Calculated properties

We ran r²SCAN on Mn5Si3-type Y₅Si₃ and found that its electronic density of states near the Fermi level (within about 0.4 eV) is 0.553 states/eV per atom. We ran Stillinger-Weber (force field) on rhombohedral CdZnSeTe [R3m, No. 160] and found that its average volume per atom is 27.8 Å^3/atom. We ran GGA-PBEsol on tetragonal calcium zirconium tin oxide (Ca₂ZrSnO₆) [I4/m, No. 87] and found that its E_form is -2.82 eV atom⁻¹. When monoclinic Sn₂Si₂SO₇ [Cm, No. 8] is calculated with LDA, the m_e* is 0.31 m_e. We ran MACE-MPA-0 (machine-learned potential) on trigonal ZrSiC₂ [P3m1, No. 156] (+2% (0001) biaxial strain, out-of-plane dimension fixed) (remark: without LO-TO splitting) and found that its highest-frequency Γ mode without LO–TO splitting is 664 cm⁻¹. When RbFeTi3O8 [Cm] is calculated with PBE+U, the net magnetic moment μ is 0.00 μB/atom. We ran PET-OMAD-S (machine-learned potential) on B1 tantalum carbide and found that its polycrystalline shear modulus in the Voigt-Reuss-Hill approximation is 156.3 GPa, its VRH-averaged elastic modulus E is 400.9 GPa, its C11 is 663.3 GPa, its C12 is 129.3 GPa, its C44 is 107.5 GPa and its ν (Hill average) is 0.282. Experiment gives it a shear modulus of 220 GPa (B1, 300 K), a Young's modulus of 560 GPa, a C11 of 595 GPa (B1, single crystal, ultrasonics), a C12 of 150 GPa (B1, single crystal, neutron data), a C44 of 190 GPa (B1, single crystal, neutron data) and a Poisson's ratio of 0.24 (face centered cubic). When tetragonal silver tetrafluoroaurate [I4/mcm, No. 140] (ε_biax = +1% in the (001) plane) is calculated with r²SCAN, the length of lattice vector a is 5.761 Å, the c lattice constant is 10.65 Å, the volumetric mass density is 7.160 g cm⁻³, the mean nearest-neighbour distance is 2.049 Å, the shortest Ag–neighbor distance in the first coordination shell is 2.493 Å and the maximum first-shell Ag–neighbour separation r_max is 2.493 Å. Experiment gives unstrained AgAuF4 (I4/mcm) a = 5.791, c = 10.817 Å (diffraction).